Calculated properties

| compound | symmetry | case | theory | remark | result | expt. |
|---|---|---|---|---|---|---|
| CsO3Br | R3m | - | WC | - | volume 18.6 Å³ per atom | - |
| LiZn | Pmma | - | revTPSS | - | density of states within about 0.4 eV of the Fermi level 0.318 states/eV per atom | - |
| ordered Sc0.25Al0.75N | P3m1 | on the lattice of GaAl3N4 | LDA | - | calculated smallest direct gap 2.943 eV | - |
| BaCd | R-3m | - | LDA | - | density of states within about 0.4 eV of the Fermi level 0.785 states/eV per atom | - |
| RuAgCu2 | I-4m2 | - | MACE-MPA-0 (machine-learned potential) | without LO-TO splitting | top optical phonon 214 cm⁻¹ | - |
| fluorite-type nickel disilicide | - | -1.5% uniaxial strain along [001] | r2SCAN | - | density of states within about 0.2 eV of the Fermi level 0.270 states/eV per atom; mean Fermi velocity 6.597 10⁵ m/s; Drude plasma energy (mean over directions) 5.315 eV; Drude plasma energy (in the basal plane) 5.393 eV; Drude plasma energy (along c) 5.155 eV; resistivity times mean free path, ρλ (mean over directions) 14.05 10⁻¹⁶ Ω m² | unstrained NiSi2 (Fm-3m): plasma energy = 4.6 eV (Drude fit to optical constants); unstrained NiSi2 (Fm-3m): plasma energy = 4.6 eV |
| B1 zirconium carbide | - | at 16 GPa | PBE | without LO-TO splitting | top optical phonon 475 cm⁻¹ | ZrC (Fm-3m) at ambient pressure: zone-centre TO phonon = 13 THz (zone-centre optical mode, TO and LO not distinguished) |
| Mg2ZnO3 | P-3m1 | - | SCAN | - | calculated band gap 3.82 eV | - |
| alpha-LiFeO2-type lithium indium oxide | - | - | HSE06@PBE | - | calculated smallest direct gap 4.116 eV | - |
| 2H-silicon | - | - | PET-MAD-S 1.6 (machine-learned potential) | - | lowest optical phonon at the zone centre (negative if imaginary) 119.6 cm⁻¹; mean lattice thermal conductivity at 300 K 130.5 W/(m K); lattice thermal conductivity across the c axis at 300 K 130.6 W/(m K); lattice thermal conductivity along the c axis at 300 K 130.1 W/(m K); mean lattice thermal conductivity at 300 K with a single isotope of each element 140.0 W/(m K) | Si (diamond, Fd-3m): thermal conductivity = 1.48 W/(cm K) (300 K), thermal conductivity = 1.57 W/(cm K), thermal conductivity = 1.5 W/(cm K), or 150 W/(m K) |
| Ba2InVO6 | Fm-3m | - | PBEsol | - | calculated band gap 1.74 eV | - |
| ordered Hf0.5Zr0.5N | P4/mmm | - | r2SCAN | - | volume 11.8 Å³ per atom | - |
| cubic zirconium nitride | - | +1% uniaxial strain along [110] | r2SCAN | - | density of states within about 0.2 eV of the Fermi level 0.326 states/eV per atom; mean Fermi velocity 10.36 10⁵ m/s; Drude plasma energy (mean over directions) 8.847 eV; resistivity times mean free path, ρλ (mean over directions) 6.737 10⁻¹⁶ Ω m²; energy relative to the unstrained cell 1.203 meV/atom; uniaxial stress, positive in tension 3.310 GPa | ZrN (Fm-3m): plasma energy = 7.66 eV (film, 295 K, Drude-Lorentz fit to published optical spectra) |
| hcp Y | P63/mmc | +0.5% biaxial strain in the (0001) plane | r2SCAN | - | lowest optical phonon at the zone centre (negative if imaginary) 87.51 cm⁻¹; resistivity from phonons at 300 K (in the basal plane) 87.36 μΩ cm; resistivity from phonons at 300 K (along c) 35.20 μΩ cm; electron-phonon coupling constant λ 0.685; electrons' mean free path at 300 K 2.063 nm | unstrained Y (P63/mmc): resistivity = 35.5 μΩ cm (along c, 295 K, handbook value); unstrained Y (hcp, P63/mmc): resistivity = 71.6 μΩ cm (in the basal plane, 300 K); unstrained Y (α, P63/mmc): electron–phonon coupling constant = 0.3 |
| SiC | P3m1 | at 7.5 GPa | PBEsol | - | mean electron mass 0.34 electron masses | SiC (phase not stated) at ambient pressure: electron mass = 0.6 m_e (mean value) |
| SnSi5 | I-4m2 | -3% biaxial strain in the (001) plane | LDA | - | volume 21.1 Å³ per atom | - |
| SnGeSi4 | I-4m2 | +3% biaxial strain in the (001) plane | PBEsol | without LO-TO splitting | top optical phonon 431 cm⁻¹ | - |
| Nowotny–Juza LiCdAs | - | - | PET-OMat-S (machine-learned potential) | - | volume 21.3 Å³ per atom | - |
| rutile germania | - | started as Pnnm | LDA | - | energy relative to the rutile structure 0.000 meV/atom | - |
| Cs2Sb2Al2O7 | P-3m1 | - | PBEsol | - | density 4.457 g/cm³; mean distance to the nearest neighbour 2.000 Å; lattice constant a 5.724 Å; lattice constant c 8.867 Å; mean distance from the Cs site to its 9 nearest neighbours 3.186 Å | - |
| galena (PbS) | Fm-3m | +3% biaxial strain in the (001) plane | PBEsol | - | calculated smallest direct gap 0.355 eV | unstrained PbS (rocksalt, Fm-3m): smallest direct gap = 0.41 eV (300 K, direct) |
| body-centered cubic tantalum | - | at 4.5 GPa | r2SCAN | - | density of states within about 0.2 eV of the Fermi level 1.224 states/eV per atom; mean Fermi velocity 6.352 10⁵ m/s; Drude plasma energy (mean over directions) 9.091 eV; resistivity times mean free path, ρλ (mean over directions) 4.224 10⁻¹⁶ Ω m² | Ta (Im-3m) at ambient pressure: plasma energy = 6.2 eV |
| CsCl-type LiPb | - | - | PBE+D3 | without LO-TO splitting | top optical phonon 254 cm⁻¹ | - |
| InGa2PBi2 | I-4m2 | - | PET-OMat-S (machine-learned potential) | without LO-TO splitting | top optical phonon 263 cm⁻¹ | - |